First-principles data

- Ta5P6 in P63/mcm: PET-OMat-S (machine-learned potential) min. optical phonon freq. at Γ (imag. as negative) -34.11 1/cm
- HfTiN in Cmmm, +3.6% uniaxial strain along [001]: GGA-PBEsol a-axis lattice constant 6.908 Å, b lattice parameter 7.412 Å, length of lattice vector c 3.232 Å, ρ_calc 9.649 g/cm^3, nearest-neighbor distance averaged over all atoms 2.113 Å, min. Ti–1NN distance 2.078 Å
- trigonal ordered In0.5Al0.5N in #156: GGA-PBEsol a-axis lattice constant 3.307 Å, length of lattice vector c 5.449 Å, ρ_calc 5.463 g/cm^3, nearest-neighbor distance averaged over all atoms 1.953 Å, min. In–1NN distance 2.095 Å, distance from In to its farthest first-shell neighbor 2.177 Å
- hexagonal close-packed Al, [1-100], [11-20] shear strain component = +1.5%: GGA-PBE min. optical phonon freq. at Γ (imag. as negative) 139.7 1/cm
- HfSn3Se6S2, two-dimensional (2D) nanosheet: GGA-PBEsol ionisation energy 6.08 eV
- SnSiGe2 in Pm, -2% uniaxial strain along [001]: GGA-PBEsol distance from Sn to its farthest first-shell neighbor 2.652 Å, mean transverse strain ε_trans 0.459 %
- orthorhombic In3AsSb2 in #44, [100] axis strained uniaxially by -0.75%: GGA-PBE calculated band gap 0.00 eV
- monoclinic ordered Ge0.25Si0.75O2 in #12, (100) in-plane biaxial strain of -0.75%: rigid-ion Morse (force field) cell volume per atom 8.5 Å³ per atom
- Sn5Ga3 in C2/m, on the lattice of In5Ga3: LDA calculated band gap 0.00 eV
- monoclinic InBAlAs3 in #8: HSE06@PBE calculated direct band gap 1.176 eV
- monoclinic GeHf2N4 in #6: GGA-PBE electron effective mass m* 0.42 m₀
- rhombohedral Ga6AlP3As4 in #160, (0001) in-plane biaxial strain of +1%: SevenNet-l3i5 (machine-learned potential) total energy per atom referenced to zero strain 1.915 meV per atom, average in-plane stress (σ_xx + σ_yy)/2 (tensile > 0) 1.349 GPa
- monoclinic Ta2Nb4S15 in #8: rSCAN electron effective mass m* 0.63 m₀
- tetragonal Pb2NbZrO6 in #123: r²SCAN E_f -2.45 eV/atom
- CdHgTe2 in P4/mmm: PET-OMat-S (machine-learned potential) cell volume per atom 28.9 Å³ per atom
- SnGe3Si2N8 in Pm, +1% biaxial strain in the (001) plane: PET-OMat-S (machine-learned potential) total energy per atom referenced to zero strain 2.009 meV per atom, average in-plane stress (σ_xx + σ_yy)/2 (tensile > 0) 2.546 GPa
- YNi4B in P6/mmm, +3% uniaxial strain along [11-20]: r²SCAN electronic DOS in a window of about ±0.4 eV centered on the Fermi energy 0.545 states/eV per atom
- trigonal Cs3Sb2Br9 in #164: GGA-PBE cell volume per atom 40.9 Å³ per atom; vs experimental value: volume 37.80 Å³/atom (diffraction)
- hcp Ta: optB88-vdW electronic DOS in a window of about ±0.2 eV centered on the Fermi energy 1.336 states/eV per atom
- trigonal HgCoOSe in #156: GGA-PBEsol (remark: not the ground state; doubtful) magnetic moment per atom 0.46 μB per atom
- antiperovskite Sc3BIn in #221: GGA-PBEsol (remark: doubtful: differences from other cells or methods may come from unequal k-meshes, smearings or other settings) Hill-averaged shear modulus G_H 58.10 GPa, VRH Young's modulus 141.4 GPa, elastic modulus C11 171.6 GPa, elastic modulus C12 39.00 GPa, elastic modulus C44 53.18 GPa, Poisson's ratio from the Hill-averaged bulk and shear moduli 0.217
- B2 YRh in #221, [001] axis strained uniaxially by -1.5%: LDA (remark: without LO-TO splitting) top zone-centre optical mode 152 1/cm
- Cu in Fm-3m, +2% biaxial strain in the (001) plane: GGA-PBEsol (remark: doubtful) strain perpendicular to the (001) plane -2.703 %
- cubic W2CoSi in #216: GGA-PBE Debye temperature Θ_D from the average sound velocity 284.5 K